formula, space group, system, expt., functional, remark, result
Ag2GeS2Te, "Imm2, orthorhombic", -, -, HISS, -, computed direct band gap 1.391 eV
Mn2Cl2BrI, Cm, -, -, mBEEF, -, maximum local spin moment 4.567 Bohr magnetons
GaAl2As2Sb, "P1, triclinic", "neutral Ga antisite on the As site (GaAs) (site 2 of 4), 48-atom supercell", -, DFT (r2SCAN), -, average outward relaxation of the first-neighbor shell around the defect -0.032 Å; maximum change in position of a host atom 0.115 Å
NaGeP, P63mc, -, -, r2SCAN-L, -, hole effective mass (harmonic mean over directions) 0.476 m0
Hf4SnSe9Te, Cm, -, -, vdW-DF-cx, -, computed ε(lowest unoccupied) − ε(highest occupied) 0.000 eV
zirconium(IV) sulfide (ZrS2), "R-3m, rhombohedral", "two-dimensional structure, 5-layer slab", "ZrS2 (P-3m1): ionisation energy 6.9 eV (single crystal, (001) face, photoemission threshold)", MS2, -, ionisation energy 6.71 eV
FeF2, -, "(001) film, about 10 Å thick", -, HSE12s, not the ground state, maximum local spin moment 3.630 Bohr magnetons
CoCu3Sn6, P21/c, "(001) surface, 18.2 Å film", -, r2SCAN+rVV10, doubtful: it includes the strain energy of another functional's geometry, surface energy per unit area 1.00 J/m^2
potassium bisulfide (KHS), "R3m, rhombohedral", "Sr-for-K substitution (SrK), substituted fraction x = 1/12", -, hybrid DFT (HSE06), -, computed max. energy gap near EF 4.132 eV; computed ε(lowest unoccupied) − ε(highest occupied) 0.000 eV
InGa2AlP4, P3m1, "(11-20) surface, 9.8 Å film", -, DFT (r2SCAN), -, surface energy per unit area 0.73 J/m^2
LaScCu4 intermetallic, "Cmmm, orthorhombic", "Ni-for-Cu substitution (NiCu), substituted fraction x = 1/16", -, r2SCAN+rVV10, doubtful: it includes the strain energy of another functional's geometry, substitutional energy -0.17 eV
CsNa5Bi2, P3m1, "neutral Na-on-Bi antisite (11-fold site), 32-atom cell", -, hybrid DFT (HSE06), doubtful, computed max. energy gap near EF 0.234 eV
zirconium tantalum molybdenum carbide (Zr2Ta2MoC5), "C2/m, monoclinic", "neutral C vacancy (VC) (next to 6 Ta), 30-atom supercell", -, DFT (PBEsol), -, average outward relaxation of the first-neighbor shell around the defect 0.118 Å; maximum change in position of a host atom 0.126 Å
Zr2SSeTe2, Pm, "sheet, 1 layer", -, r2SCAN+D3(BJ), -, ⟨dNN⟩ 2.697 Å; thickness d from the bottommost to the topmost atom 3.357 Å; cell parameter a 3.870 Å; lattice parameter b 6.693 Å
ScHfAg intermetallic, "Pnma, orthorhombic", "(001) facet, film 12.1 angstroms in thickness", -, r2SCAN+D3(BJ)-ATM, -, WF 3.78 eV
Cu3Au-type PdCu3, -, "Ru-for-Cu substitution (RuCu), substituted fraction x = 1/24", -, r2SCAN-L, doubtful, net magnetic moment of the simulation cell (spin only) 0.000 Bohr magnetons
Mo3VSe5Te3, Pm, -, -, PBEsol+DMFT, -, largest persistent d-electron local moment in the paramagnet 0.380 Bohr magnetons; largest instantaneous d-electron local moment 1.873 Bohr magnetons; QP mass enhancement 1.254
Sr2InAs2, Cmc21, "(100) surface, 4.3 Å film", -, DFT (r2SCAN), -, WF 3.47 eV
CrRu2Co intermetallic, "P4/mmm, tetragonal", "neutral Ru antisite on the Co site (RuCo), 32-atom host supercell, chemical potentials taken from the elemental phases", -, DFT (r2SCAN), doubtful, defect formation enthalpy ΔHf -0.02 eV
zirconium titanium carbide (ZrTi5C6), "C2/m, monoclinic", -, -, hybrid DFT (HSE06), -, average DOS within approximately ±0.4 eV of the Fermi level 0.100 states/eV per atom
Zr2AgIn intermetallic, "P4/mmm, tetragonal", "neutral O at an interstitial site (O_i), 32-atom supercell", -, DFT (r2SCAN), -, maximum change in position of a host atom 0.301 Å
Ca2NCl, P63/mmc, "neutral N vacancy, 32-atom cell", -, hybrid DFT (HSE06), doubtful, net magnetic moment of the simulation cell (spin only) 0.500 Bohr magnetons; maximum local spin moment 0.022 Bohr magnetons
lanthanum scandium thallium selenide (LaScTl2Se4), "P2/m, monoclinic", "neutral La antisite on the Tl site (LaTl) (site 1 of 2), 32-atom host supercell, chemical potentials taken from the elemental phases", -, DFT (PBEsol), -, defect formation enthalpy ΔHf -1.32 eV
BaAuO2, P63/mmc, "N substituting for O, 1 in 16", -, SevenNet-l3i5 (machine-learned potential), -, substitutional energy 3.79 eV